Computed values

[GGA-PBE] YLuO₃ (space group R3̄c, No. 167): lowest zone-center optical phonon frequency (negative if imaginary) = -189.4 cm⁻¹
[HSE06@PBE] Ta₂O₅ (space group Cmmm, No. 65), +1% biaxial strain parallel to (100): calculated lowest direct band-gap energy E_dir = 4.499 eV [experiment: unstrained Ta2O5 (Amm2): band gap = 4.0 eV (powder, diffuse reflectance)]
[MACE-MPA-0 (machine-learned potential)] Y₄PO₄I (space group C2/m, No. 12): Voigt–Reuss–Hill shear modulus = 36.18 GPa, Young's modulus E in the Hill approximation = 94.52 GPa, Poisson's ratio from the Hill-averaged bulk and shear moduli = 0.306, speed of sound (longitudinal, polycrystalline) = 5.027 km s⁻¹, v_t (polycrystal) = 2.656 km s⁻¹, Debye temperature derived from elastic moduli = 333.1 K
[SevenNet-l3i5 (machine-learned potential)] Sn₅Ge₄Si (space group R3m, No. 160): volume = 29.0 Å³/atom
[GGA-PBE] RuIr (space group Pm3̄m, No. 221), in the RuAl lattice: largest single-site spin moment (m_max) = 0.351 μ_B
[r²SCAN] Ni2SiGe (space group Pmc21) (remark: doubtful: it includes the strain energy of another functional's geometry): ΔH_f = -0.35 eV atom⁻¹
[LDA] zinc-blende CdTe (space group F4̄3m, No. 216), strained +1.5% in shear between [110] and [001] (remark: without LO-TO splitting): highest-frequency Γ mode without LO–TO splitting = 152 cm⁻¹ [experiment: unstrained CdTe (F-43m): highest zone-centre phonon = 141 cm⁻¹ (Raman scattering)]
[GGA-PBEsol] Ti3B2Si (space group P63/mmc), +1.6% biaxial strain in the (0001) plane: volume = 13.0 Å³/atom
[PET-OMAD-S (machine-learned potential)] SnGe (space group P3m1, No. 156), +1% biaxial strain parallel to (0001): volume = 29.0 Å³/atom
[GGA-PBEsol] La2LuScO6 (space group P-6m2), on the lattice of Y2LuScO6: lowest zone-center optical phonon frequency (negative if imaginary) = 66.50 cm⁻¹, one-third of the trace of the high-frequency dielectric tensor = 4.450, directionally averaged long-wavelength refractive index = 2.109, Δn (n_e − n_o) = -0.004
[LDA] Co (space group I4/mmm, No. 139): density ρ = 9.592 g/cm3, average nearest-neighbor distance = 2.371 angstrom, unit-cell parameter a = 2.821 angstrom, c-axis length = 2.564 angstrom, average distance from the Co site to its 10 nearest neighbors = 2.410 angstrom [experiment: Co (bct (tetragonally distorted bcc), I4/mmm): a = 2.87, c = 2.792 Å (pseudomorphic strained film on Fe(001), up to 15 A thick, quantitative LEED); Co (hexagonal, P63/mmc): density = 8.9 g/cm³ (298 K)]
[GGA-PBEsol] Pd₄Ni₃ (space group R3̄m, No. 166), spin-unpolarized: unit-cell parameter a = 2.666 angstrom, c-axis length = 44.05 angstrom, density ρ = 11.06 g/cm3, average nearest-neighbor distance = 2.518 angstrom
[PBE+U] TbEu₂Os (space group Pnma, No. 62): unit-cell parameter a = 7.667 angstrom, b-axis lattice constant = 9.808 angstrom, c-axis length = 6.586 angstrom
[r2SCAN+D3(BJ)-ATM] WMoS₂Se₂ (space group P6̄m2, No. 187), under uniaxial strain of -0.75% in the [11̄00] direction: direction-averaged hole mass m_h (harmonic mean) = 0.798 m0, energy relative to the unstrained structure = 0.705 meV per atom, uniaxial stress (tension positive) = -1.561 GPa
[PBE+U] Fe₄TiGeO₈ (space group I4̄m2, No. 119): volume = 11.3 Å³/atom
[r²SCAN] TaSbS5 (space group I4mm): volume = 34.2 Å³/atom